First-principles data

Calculations on Cd2ZnS3 in P3m1 with PET-OMAD-S (machine-learned potential) yield a bulk modulus of 64 GPa.

With GGA-PBEsol, we obtain for RbScS2 in R-3m a calculated band gap of 1.6 eV.

Calculations on Rh3Cu in P-6m2 with GGA-PBE yield a density of states within about 0.2 eV of the Fermi level of 1.556 states/eV per atom and a mean Fermi velocity of 2.972 10⁵ m/s.

With GGA-PBE, we obtain for Ruddlesden-Popper strontium orthotitanate in I4/mmm ((001) plane strained biaxially by -3%) a calculated band gap of 2.2 eV. When unstrained Sr2TiO4 (I4/mmm) is measured, the band gap is 3.52 eV (powder, 295 K, diffuse reflectance).

Calculations on rock-salt hafnium carbide (uniaxially strained by +3% along [001], zero transverse strain) with PET-OMAD-S (machine-learned potential) yield a lowest optical phonon at the zone centre (negative if imaginary) of 294.2 cm⁻¹.

With GGA-PBEsol, we obtain for MgPdBi in F-43m (same cell size and shape as MgNiBi) a density of states within about 0.2 eV of the Fermi level of 0.358 states/eV per atom and a mean Fermi velocity of 9.010 10⁵ m/s.

With GGA-PBEsol, we obtain for ZrTaC2 in P4/mmm (superlattice with a 1 + 1 repeat) a Drude plasma energy (mean over directions) of 6.363 eV, a Drude plasma energy (in the basal plane) of 6.252 eV, a Drude plasma energy (along c) of 6.579 eV, a resistivity times mean free path, ρλ (mean over directions) of 9.845 10⁻¹⁶ Ω m², a resistivity times mean free path, ρλ (in the basal plane) of 10.17 10⁻¹⁶ Ω m² and a resistivity times mean free path, ρλ (along c) of 9.252 10⁻¹⁶ Ω m².

Calculations on dolomite CaMgC2O6 in R-3 (-2% biaxial strain in the (0001) plane) with GGA-PBEsol yield a lowest optical phonon at the zone centre (negative if imaginary) of 133.2 cm⁻¹, a mean lattice thermal conductivity at 300 K of 6.899 W/(m K), a lattice thermal conductivity across the c axis at 300 K of 7.341 W/(m K), a lattice thermal conductivity along the c axis at 300 K of 6.016 W/(m K) and a mean lattice thermal conductivity at 300 K with a single isotope of each element of 6.939 W/(m K). Experimentally, unstrained CaMgC2O6 (dolomite, R-3) has a thermal conductivity of 5.51 W/(m K) (293 K), a thermal conductivity of 4.7 W/(m K) (single crystal, in the basal plane, 298 K) and a thermal conductivity of 4.3 W/(m K) (single crystal, along c, 298 K).

Calculations on TaVSi in P3m1 with PET-MAD-S 1.6 (machine-learned potential) (remark: without LO-TO splitting) yield a highest zone-center phonon of 395 cm-1.

With GFN1-xTB (tight binding), we obtain for ordered Si0.5Ge0.5 in P-6m2 a volume of 23 Å³/atom.

With r2SCAN+rVV10, we obtain for zinc-blende cadmium telluride a calculated smallest direct gap of 1.158 eV. Measurements on it find a band gap of 1.56 eV (0 K).

Calculations on In2AlN3 in P3m1 with GGA-PBEsol yield an elastic constant C33 of 311.4 GPa, an elastic constant C44 of 52.68 GPa, a Poisson's ratio (Hill average) of 0.315, a Vickers hardness (empirical estimate) of 9.672 GPa, a longitudinal speed of sound in a polycrystal of 6.282 km/s and a transverse speed of sound in a polycrystal of 3.267 km/s.

Calculations on Pt3Ir in P-6m2 (same cell size and shape as Ru3Ir) with GGA-PBEsol yield a mean distance to the nearest neighbour of 2.634 Å and a mean distance from the Pt site to its 12 nearest neighbours of 2.678 Å.

Calculations on shandite Ni3Sn2S2 ((0001) plane strained biaxially by -0.75%) with GGA-PBEsol yield a density of states within about 0.2 eV of the Fermi level of 0.516 states/eV per atom, an energy relative to the unstrained cell of 0.814 meV/atom and a mean in-plane stress, positive in tension of -1.103 GPa.

With LDA, we obtain for TiSiSe in P4/nmm a volume of 15 Å³/atom.

Calculations on Rb2NaRhF6 in Fm-3m (same cell size and shape as K2NaRhF6) with LDA (VWN) yield a hole mass (harmonic mean over directions) of 6.185 m_e.

With GGA-PBEsol, we obtain for PtCuAl in P3m1 a density of states within about 0.2 eV of the Fermi level of 0.445 states/eV per atom, a mean Fermi velocity of 6.974 10⁵ m/s, a shear modulus (Hill average) of 58.96 GPa, a Young's modulus (Hill average) of 158.5 GPa, an elastic constant C11 of 235.5 GPa and an elastic constant C12 of 127.2 GPa.

With r2SCAN+D3(BJ), we obtain for CdHgSSe in P3m1 an electron effective mass of 0.04 m_e.

With r2SCAN+D4, we obtain for AlB2P2As in I-4m2 a transverse speed of sound in a polycrystal of 5.336 km/s and an elastic Debye temperature of 711.7 K.

With PET-OMAD-S (machine-learned potential), we obtain for thallium antimony telluride in R-3m a shear modulus (Hill average) of 17.69 GPa, a Young's modulus (Hill average) of 45.15 GPa, an elastic constant C11 of 62.66 GPa, an elastic constant C12 of 19.47 GPa, an elastic constant C13 of 26.05 GPa and an elastic constant C33 of 38.88 GPa.

With r²SCAN, we obtain for LiGaGe in P63mc (remark: doubtful) a density of states within about 0.2 eV of the Fermi level of 0.025 states/eV per atom.

Calculations on Ti2CuAl in P4/mmm with r²SCAN yield an elastic constant C13 of 112.2 GPa, an elastic constant C33 of 175.2 GPa, an elastic constant C44 of 102.6 GPa, a Drude plasma energy (mean over directions) of 3.709 eV, a Drude plasma energy (in the basal plane) of 3.990 eV and a Drude plasma energy (along c) of 3.070 eV.

With r²SCAN, we obtain for WMo2Pt in P4/mmm (remark: without LO-TO splitting) a highest zone-center phonon of 233 cm-1.

With r²SCAN, we obtain for D022 vanadium trialuminide in I4/mmm (-2.4% [110] uniaxial strain) (remark: doubtful) a density of states within about 0.2 eV of the Fermi level of 0.152 states/eV per atom.